{"formula": "CuPt-type In0.5Ga0.5As", "case": "(0001) biaxial strain, ε = +4.5%", "experimental value": "In0.5Ga0.5As (alloy): band gap = 0.8 eV (polycrystal, 100 K, direct, n = 5e16 to 2.5e18 cm-3, photoconductivity)", "xc": "r²SCAN+D3(BJ)", "calculated band gap Eg [eV]": 0.3}
{"formula": "Tl2ZnZrS4", "sg": "C2/m, No. 12", "case": "(001) biaxial strain, ε = +2%", "xc": "DFT-PBE", "calculated band gap Eg [eV]": 0.9}
{"formula": "InGa5P6", "sg": "Cm, No. 8", "xc": "HSE06@PBE", "calculated band gap Eg [eV]": 2.1}
{"formula": "wurtzite AlN", "case": "(0001) biaxial strain, ε = +3%", "experimental value": "unstrained AlN (2H, P63mc): band gap = 6.2 eV (direct)", "xc": "DFT (r2SCAN)", "calculated band gap Eg [eV]": 4.2}
{"formula": "MgVAsO6", "sg": "Cm, No. 8", "xc": "DFT (LDA)", "calculated band gap Eg [eV]": 2.1}
{"formula": "GeSi3", "sg": "R3m", "case": "at 2 GPa", "xc": "DFT (LDA)", "calculated band gap Eg [eV]": 0.4}
{"formula": "CoBr2", "case": "sheet, +1.6% uniaxial strain along a shortest lattice vector", "xc": "DFT-PBEsol", "calculated band gap Eg [eV]": 0.0}
{"formula": "PtPdSi2", "sg": "Pmn21, No. 31", "case": "in the unit cell of PtNiSi2", "xc": "DFT-PBEsol", "calculated band gap Eg [eV]": 0.0}
{"formula": "GeTiO4", "sg": "Cmmm", "case": "on the lattice of GeSiO4", "xc": "BLYP", "calculated band gap Eg [eV]": 1.4}
{"formula": "Ta2W2CN", "sg": "P2/m, No. 10", "xc": "DFT (r2SCAN)", "calculated band gap Eg [eV]": 0.0}
{"formula": "1T-NbSe2", "case": "(0001) biaxial strain, ε = -1%", "experimental value": "unstrained NbSe2 (2H, P63/mmc): band gap = 0 eV (a metal, no gap)", "xc": "rev-vdW-DF2", "calculated band gap Eg [eV]": 0.0}
{"formula": "Ga2ScB3N6", "sg": "R3, No. 146", "case": "under 3 GPa pressure", "xc": "DFT (LDA)", "calculated band gap Eg [eV]": 1.1}
{"formula": "cubic perovskite CsCaCl3", "sg": "Pm-3m, No. 221", "xc": "SCAN", "calculated band gap Eg [eV]": 6.2}
{"formula": "δ-TiCu", "case": "uniaxial strain ∥ [100]: +1.2%", "xc": "DFT-PBEsol", "calculated band gap Eg [eV]": 0.0}
{"formula": "Rb2PdCl6", "sg": "Fm-3m, No. 225", "case": "in the unit cell of Cs2PdCl6", "xc": "DFT-PBE", "calculated band gap Eg [eV]": 1.4}
{"formula": "rhombohedral AgBiSe2", "sg": "R-3m", "case": "-0.8% biaxial strain in the (10-10) plane", "experimental value": "unstrained AgBiSe2 (P-3m1): band gap = 0.6 eV (at an unstated temperature)", "xc": "GLLB-SC", "calculated band gap Eg [eV]": 0.8}